Computed values

## Zr3SnO8 (space group I-42m, #121)
GGA-PBE results
cell volume per atom: 11.7 Å3/atom

## B6C3Se2S, nanosheet
r2SCAN+rVV10 results
conduction-band effective mass: 0.46 m_0

## ZrGeTe4 (space group Cmc21, #36), neutral V_Zr, 36-atom supercell, elemental reference states
GGA-PBEsol results
remark: doubtful: it includes the strain energy of another functional's geometry
defect formation energy: 4.67 eV

## In4GaP5 (space group Imm2)
GGA-PBEsol results
bulk modulus: 69 GPa

## hexagonal lithium peroxide (space group P63/mmc, #194)
GGA-PBEsol results
lattice parameter a: 3.125 Å
length of lattice vector c: 7.558 Å
mass density: 2.383 g/cm3
mean nearest-neighbour (NN) spacing: 1.787 Å
mean nearest-neighbour distance of O: 1.531 Å
observed: a = 3.142, c = 7.65 Å (experimental geometry quoted from Föppl), density 2.31 g/cm³

## zinc blende aluminum arsenide
MS2 results
cell volume per atom: 23.0 Å3/atom
observed: volume 22.67 Å³/atom (diffraction)

## ZrGe2Si3N8 (space group C2/m, #12)
HSE06@PBE results
calculated VBM–CBM gap: 2.33 eV

## ordered In0.5Ga0.5N(11-20) slab (space group R-3m, #166), 6.3 Å slab
GGA-PBEsol results
E_vac − E_F: 4.66 eV

## Sb2Te3 (space group R-3m)
SevenNet-0+D3(BJ) (machine-learned potential) results
cell volume per atom: 31.3 Å3/atom
observed: volume 31.97 Å³/atom (302 K, diffraction)

## CoNi4Si10 (space group Immm), Zn substituting for Ni (site 2 of 2), 1 in 8
AM05 results
DOS within ~0.4 eV of E_F: 0.284 states/eV per atom

## InGaAlAs3 (space group Imm2), (010) surface, 10.3 Å film
GGA-PBEsol results
ionization energy: 4.98 eV

## HfSSe (space group P2/m, #10), nanosheet, 1L
GGA-PBEsol results
ionization energy: 5.73 eV

## Cs2Rb3KBr6 (space group Cmmm, #65)
DFT-LDA results
remark: doubtful
directional harmonic mean hole mass ⟨1/m_h*⟩⁻¹: 1.020 m_0

## ordered Hf0.5Zr0.5N (space group C2/m, #12)
LDA (VWN) results
DOS within ~0.4 eV of E_F: 0.313 states/eV per atom

## elpasolite-type Cs2AgInF6
GLLB-SC results
calculated VBM–CBM gap: 5.06 eV

## epsilon-TiH2 (space group I4/mmm), neutral H vacancy, under +1.6% of biaxial strain in the (001) plane, 24-atom cell
GGA-PBEsol results
mean outward displacement of first-shell atoms from the defect site: -0.019 Å
maximum atomic displacement in the host lattice: 0.056 Å

## cubic gallium arsenide, Hg_Ga, substitution level 1/16
GGA-PBE results
remark: doubtful
energy of substitution: 1.41 eV

## PbMnO4 (space group Cmmm, #65), Cr_Mn, -1.2% biaxial strain in the (001) plane ({001} in the parent tetragonal cell), 1/4 doping
GGA-PBE results
energy of substitution: -0.58 eV

## L12 Pt3Al, In_Al, substitution level 1/8
GGA-PBE results
lattice parameter a: 3.934 Å
average distance from the dopant site to its 12 nearest neighbors: 2.836 Å
relative variation of the volume per atom: 1.310 %

## CuAuSn(001) slab (space group I4/mmm, #139), 12.8 Å slab
PET-OMat-S (machine-learned potential) results
surface energy σ: 0.63 J m-2

## Sc4In3N7 (space group C2/m), neutral In-on-Sc antisite (site 1 of 2), 28-atom cell, from the pure elements
r2SCAN+rVV10 results
remark: doubtful: it includes the strain energy of another functional's geometry
defect formation energy: 4.47 eV

## rock-salt TaC (space group Fm-3m), (001) surface, 4.5 Å film
GGA-PBE results
mean nearest-neighbour (NN) spacing: 2.158 Å
slab thickness between the outermost nuclei: 2.288 Å
shortest interatomic distance d_min: 2.158 Å

## PtNiSi2 (space group Pmc21, #26), neutral V_Si (next to 4 Ni, 2 Pt and 2 Si), 32-atom supercell, elemental reference states
r²SCAN results
defect formation energy: 1.22 eV

## manganese selenide (MnSe) (space group R-3m, #166), Sb_Mn, substitution level 1/14
GGA-PBEsol results
net spin magnetic moment per cell: 4.003 Bohr magnetons
largest single-site spin moment (m_max): 4.288 Bohr magnetons

## cotunnite-type thorium disulfide(001) slab, 8.6 Å slab
r2SCAN+D3(BJ) results
remark: doubtful: it includes the strain energy of another functional's geometry
surface energy σ: 0.74 J m-2

## silver (Ag), (0001)-cut slab, t ≈ 7 Å, outermost Ag atoms replaced with Au
GGA-PBE results
remark: doubtful
E_vac − E_F: 5.07 eV

## IrPtGeSi (space group Pmn21, #31)
GGA-PBEsol results
DOS within ~0.2 eV of E_F: 0.143 states/eV per atom

## Ta4RuNi(100) slab (space group I422, #97), 12.5 Å slab
GGA-PBE results
DOS within ~0.2 eV of E_F: 1.054 states/eV per atom

## hexagonal germanium dioxide(0001) slab, 9.6 Å slab
r²SCAN results
remark: doubtful: it includes the strain energy of another functional's geometry
surface energy σ: 0.62 J m-2

## Sc5AlN6 (space group P2/m, #10), S_N (site 2 of 4), substitution level 1/12
r²SCAN results
energy of substitution: 1.89 eV

## Cs2FI(100) slab (space group P4/mbm, #127), 13.1 Å slab
vdW-DF-C09 results
remark: doubtful
calculated minimum direct band gap: 3.256 eV

## TiNb2Mo4 (space group Cm, #8), Sn_Nb (14-fold site), substitution level 1/8
PET-OMAD-S (machine-learned potential) results
energy of substitution: -0.30 eV